Computed values

r2SCAN+D3(BJ) predicts that Cs₂KLa₃Te₆ [C2/m] has a calculated band gap of 1.96 eV. DD-PBE0 predicts that SrBaNBr [R-3m] has a calculated band gap of 2.86 eV. hybrid DFT (HSE06) predicts that RbK₃Na₂As₂ [P3m1] ([11-20] axis strained by -3%, remaining dimensions unchanged) has a calculated band gap of 0.70 eV. DD-PBE0 gives Ga₃P₂Sb [I-4m2] a calculated band gap of 0.85 eV. As measured, Ga3P2Sb (alloy, F-43m) has a band gap of 1.7 eV (film, spectroscopic ellipsometry).